DFT results

Nb2CN [No. 166], (11-20) face, 4.7 Å film / GGA-PBE / density of electronic states g(E) within roughly 0.2 eV on either side of the Fermi level: 0.549 states/eV per atom
CoFe, slab model of the (010) surface, about 8 Å thick ({110} on the underlying cubic axes), with Ru for the outermost Fe / optB86b-vdW / E_vac − E_F: 5.27 eV
BiSbSeTe2 [No. 8], neutral hydrogen interstitial, 30-atom cell, from the pure elements / LDA (remark: doubtful: it includes the strain energy of another functional's geometry) / ΔE_f: 0.87 eV
zinc-blende ZnS [F-43m] / Stillinger-Weber (force field) / volume per atom: 19.7 Å^3/atom; vs lab value: volume 20.51 Å³/atom (diffraction)
B1 LaTe / GGA-PBEsol / unit-cell edge length a: 6.385 Å / D_calc: 6.801 g/cm3 / mean nearest-neighbour distance: 3.192 Å / minimum nearest-neighbour distance: 3.192 Å; vs lab value: a = 6.41 Å (rock-salt), density 6.68 g/cm³ (cubic, theoretical density)
epsilon-Ti2N, (001) face, 4.6 Å film / PET-OMat-S (machine-learned potential) / surface energy per unit area: 2.57 J m⁻²
InGaZnO4 [No. 160], germanium-for-gallium substitution, 1 in 4 / r²SCAN / unit-cell edge length a: 3.330 Å / c-axis lattice parameter: 25.76 Å / mean dopant-site bond length (CN = 5): 1.872 Å / lattice volume change on a per-atom basis: 1.193 %
AlGaCl6, mercury-for-gallium substitution in a sheet, 1 in 4 / GGA-PBEsol / unit-cell edge length a: 6.059 Å / thickness d from the bottommost to the topmost atom: 2.821 Å / mean dopant-site bond length (CN = 6): 2.585 Å / relative variation of the area per atom: 2.553 %
LiAsSe2 [No. 9], (010) face, 5.4 Å film / PBE0@PBE / calculated bandgap: 2.44 eV; vs lab value: bulk LiAsSe2 (Cc): band gap 1.11 eV (powder)
perovskite Ti3AlC, neutral vacancy on the carbon sublattice, 40-atom cell, from the pure elements / SevenNet-l3i5 (machine-learned potential) / ΔE_f: 1.90 eV
SrLa [No. 187] / PET-MAD-S 1.6 (machine-learned potential) / lowest optical phonon frequency at Γ (imaginary shown as negative): 44.46 cm-1
HfZrTa2Nb2N6 [No. 8] / r²SCAN (remark: doubtful: it includes the strain energy of another functional's geometry) / formation energy referenced to the Cm phases of HfTaNbN3 and ZrTaNbN3: -0.848 meV per atom
SrMn2P2 [No. 164] / GGA-PBEsol / unit-cell edge length a: 3.772 Å / c-axis lattice parameter: 7.053 Å / D_calc: 4.958 g/cm3 / mean nearest-neighbour distance: 2.384 Å / minimum nearest-neighbour distance: 2.227 Å
ScInN2 [No. 59], (010) face, 6.9 Å film / GGA-PBE / calculated bandgap: 1.16 eV
ZrO2, (100) film, about 8 Å thick / GGA-PBEsol / calculated bandgap: 3.60 eV
zincblende GaP, neutral vacancy on the phosphorus sublattice, 32-atom cell / LAK / calculated maximum bandgap in the neighbourhood of the Fermi energy: 1.412 eV / calculated energy separation between the highest filled and lowest empty states: 0.000 eV; vs lab value: undoped GaP (F-43m): band gap 2.24 eV (300 K)